Simulation summary

Within PBE, a (010) slab of ordered In0.2Ga0.4Al0.4As (Cm) (4.1 Å slab) is found to have a surface energy of 0.47 J/m2.

A neutral H vacancy (site 2 of 2) in H4CdZnO4 (P2/m) (30-atom cell) was studied in r²SCAN+D3(BJ), where its net spin moment of the cell equals 1 μB and its largest spin moment on one atom equals 0.422 μB.

Within PBE+D3(BJ), In substituting for Ta in TaMoS3Te (P3m1) (1 in 4) is found to have a density of states within about 0.4 eV of the Fermi level of 0.263 states/eV per atom.

A (110) slab of NiRuSi2 (P4/mmm) (8.2 Å slab) was studied in PBEsol, where its mean distance to the nearest neighbour equals 2.411 Å, its distance between the film's outermost nuclei equals 6.279 Å and its shortest distance between two atoms equals 2.353 Å.

Within PET-OMAD-S (machine-learned potential), Ga4PN3 (P-43m) is found to have a formation energy of -0.36 eV/atom.

Measurements on PbI2 (P63mc) find an optical gap of 2.58 eV (nanostructure, 3 layers, 3 nm, 4 K, exciton photoluminescence peak wavelength). A two-dimensional structure of 6R-plumbous iodide (layer number N = 1) was studied in r²SCAN+D3(BJ), where its calculated smallest direct gap equals 3.340 eV.

Within PBEsol, the (11-20) surface of TiTaC2 (R-3m) (4.6 Å film) is found to have a surface energy of 3.95 J/m2.

Cl at the Se position (Cl_Se) in Mo3KSe3 (P6_3/m) (1-in-12 replacement) was studied in r²SCAN+D3(BJ)-ATM, where its calculated gap between filled and empty levels equals 0.000 eV.

A neutral As-on-Al antisite (site 2 of 5) in Al5PAs4 (R3m) (40-atom cell, from the pure elements) was studied in PBEsol, where its formation energy equals 2.23 eV.

Within PBEsol+D3(BJ), a (11-20) slab of ZnSiN2 (zinc silicon nitride) (P3m1) (9.1 Å slab) is found to have an electron affinity of 4.09 eV.

In the lab, Sb (R-3m) shows a work function of 4.56 eV (mean of literature values, surface cleanliness less certain). Within PBE, a (11-20) slab of rhombohedral elemental antimony (R-3m) (8.8 Å slab) is found to have a work function of 4.32 eV.

Measurements on bulk GeS (Pnma) find a smallest direct gap of 1.59 eV (single crystal, 295 K, photoreflectance). A sheet of orthorhombic GeS (Pnma) (3 layers) was studied in revPBE, where its calculated smallest direct gap equals 1.390 eV.

A (110) slab of chalcopyrite copper aluminium ditelluride (8.6 Å slab) was studied in PBE, where its ionization energy equals 5.02 eV.

A neutral Se vacancy (site 3 of 4) in WSSe (Pm) (24-atom cell, from the pure elements) was studied in LDA (remark: doubtful: it includes the strain energy of another functional's geometry), where its formation energy equals 3.21 eV.

A (11-20) slab of NiCoVSi3 (R3m) (5.7 Å slab) was studied in PBEsol, where its work function equals 4.73 eV.

Bi at the Si position (Bi_Si) in ordered Ge0.5Si0.5S2 (I-4) (1-in-5 replacement) was studied in PBEsol, where its net spin moment of the cell equals 0.998 μB and its largest spin moment on one atom equals 0.129 μB.

Zn2Mg2CoO5 (Imm2) was studied in PBE, where its formation energy equals -1.72 eV/atom.

ordered Ga0.5Al0.5As (Cm) was studied in r2SCAN, where its formation energy equals -0.53 eV/atom.

Ge substituting for P in hexagonal Na3P (P63/mmc) (1 in 6) was studied in RPBE, where its substitution energy equals 1.63 eV.

A (10-10) slab of PtNi (R-3m) (3.9 Å slab) was studied in PBEsol, where its net magnetic moment equals 0.49 μB/atom.

P substituting for S in Pb2SSe (R-3m) (1 in 7) was studied in PBE, where its substitution energy equals 1.86 eV.

The (11-20) surface of Tl3Cl2I (P-6m2) (9.2 Å film) was studied in PBE0@PBE, where its calculated band gap equals 4.05 eV.

As measured, bulk CuSbS2 (Pnma) has a smallest direct gap of 1.6 eV (300 K, optical absorption). Within PBE, the (010) surface of chalcostibite CuSbS2 (Pnma) (3.8 Å film) is found to have a calculated smallest direct gap of 1.137 eV.

ordered MgZnSn0.5Si0.5O4 (Imm2) was studied in rigid-ion Morse (force field), where its transverse speed of sound in a polycrystal equals 3.216 km/s and its elastic Debye temperature equals 489.2 K.